Computed values

Formula & Symmetry & Theory & Remark & Result & measured \\
\hline
In$_5$S$_5$Br & #31 & DFT (r2SCAN) & - & rms displacement at 298 K (In, a) 0.141 Å; rms displacement at 298 K (In, b) 0.147 Å; rms displacement at 298 K (In, c) 0.147 Å; rms displacement at 298 K (S, a) 0.104 Å; rms displacement at 298 K (S, b) 0.119 Å; rms displacement at 298 K (S, c) 0.118 Å & - \\
Cu$_4$Sc$_3$Si$_4$ & #71 & DFT (r2SCAN) & - & plasma energy (a) 3.8 eV; plasma energy (b) 3.2 eV; plasma energy (c) 2.4 eV & - \\
ZnZr$_3$N & #63 & DFT (r2SCAN) & - & plasma energy (a) 4.7 eV; plasma energy (b) 1.8 eV; plasma energy (c) 2.6 eV & - \\
trilithium niobate (Li$_3$NbO$_4$) & #31 & DFT (r2SCAN) & - & volume 11 Å³/atom & Li3NbO4 (C2/m): volume = 9.39 Å³/atom (20 K, diffraction) \\
Bi$_2$AgSe$_3$Cl & #11 & r2SCAN with spin–orbit coupling & The undoped crystal's own electrons and holes change the coefficient by 10 μV/K or more up to 10¹⁸ per cm³ at 600 K and up to 10¹⁹ at 900 K, and the second set's often at heavier doping and lower temperature too. Those values hang on the gap, and on giving electrons and holes the same relaxation time. r2SCAN usually makes a gap too narrow. HSE06 gives these bands a gap of 0.81 eV & undoped Seebeck coefficient (best conducting, 300 K) -382 μV/K; undoped Seebeck coefficient (best conducting, 600 K) -159 μV/K; undoped Seebeck coefficient (best conducting, 900 K) -78 μV/K; undoped Seebeck coefficient (second, 300 K) 145 μV/K; undoped Seebeck coefficient (second, 600 K) 177 μV/K; undoped Seebeck coefficient (second, 900 K) 154 μV/K & - \\
calcium dioxide (CaO$_2$) & #71 & DFT (r2SCAN) & - & mean on site force constant (Ca) 139 N/m; mean on site force constant (O) 192 N/m & - \\
manganese cordierite Al$_4$Mn$_2$Si$_5$O$_{18}$ & - & r2SCAN+U & without LO-TO splitting & top optical phonon 1182 cm-1 & - \\
Sn$_2$K$_2$Se$_5$ & #15 & r2SCAN+rVV10 & - & rms displacement at 298 K (Se, a) 0.148 Å; rms displacement at 298 K (Se, b) 0.133 Å; rms displacement at 298 K (Se, c) 0.128 Å & - \\